Simulation summary

According to r2SCAN meta-GGA, ZrGeCl6 (P-31m) (remark: doubtful: it includes the strain energy of another functional's geometry) has an energy of formation of -1.57 eV/atom.

According to DFT (PBE), Ti2N (dititanium nitride) (R-3m) has an energy of formation of -1.26 eV/atom. In experiments on Ti2N (P42/mnm), the formation enthalpy is -1.373 eV/atom (handbook value quoted as experimental).

At the PET-OMat-S (machine-learned potential) level, AlBP2 (P1) (P1 ordering) shows an energy of formation of -0.26 eV/atom.

At the DFT (PBE) level, NiAs-type CuSn shows an energy of formation of -0.02 eV/atom.